Compound  Space group  Theory  Static relative permittivity  measured
AgCuS  Pnma  r²SCAN  16.0  -
chalcopyrite ZGP  -  r²SCAN  12.2  static permittivity 11.48 (chalcopyrite)
CdBeO2  Pna21  r²SCAN  10.2  -
double perovskite neodymium magnesium titanate  -  r²SCAN  24.0  static permittivity 26 (ceramic, microwave frequency)
Ba₃Al₄O₉  P-1  r²SCAN  9.2  -
Ca₂RuH₆  Fm-3m  r²SCAN  10.9  -
yttrium orthoscandate  R-3  r²SCAN  17.2  YScO3 (amorphous): static permittivity 17 (film)
Ga₂GeO₄F₂  Pnma  r²SCAN  8.2  -
BiTeSe  C2/m  r2SCAN and r2SCAN+rVV10  52.1  -
K₃B₃O₄(OH)₄·2H₂O  Cmc2₁  r²SCAN  6.3  -
BaBAsS4  Pnma  r2SCAN and r2SCAN+rVV10  10.8  -
Cu3CdTi4O12  Im-3  r2SCAN and HSE06  231.0  -
cesium nickel trifluoride  R-3m  r2SCAN+U and HSE06  6.0  -
Mn3(BO3)2  Pnnm  PBEsol+U  10.7  -
Mg₂HgZnS₄  I-42m  r²SCAN  9.3  -
hexagonal yttrium oxide sulfide  -  r²SCAN  13.2  static permittivity 18 (approximate)
NaYSe₂  R-3m  r2SCAN and r2SCAN+rVV10  12.4  -
AgC₁₂N₂H₈Cl  C2  r2SCAN and r2SCAN+rVV10  4.4  -
BiMgO(AsO₄)  P-1  r²SCAN  12.6  -
VO3  C2/m  r2SCAN+rVV10 and HSE06  12.9  -
gallium monosulfide  R3m  r2SCAN and r2SCAN+rVV10  8.1  GaS (P63/mmc): static permittivity 8.63 (average over crystal directions)
CaGa₄O₇  Pmn2₁  r²SCAN  12.6  -
C5H9LuN2O8  C2221  r2SCAN and r2SCAN+rVV10  6.0  -
Ba(O2)5  P4/mcc  GGA-PBEsol  12.9  -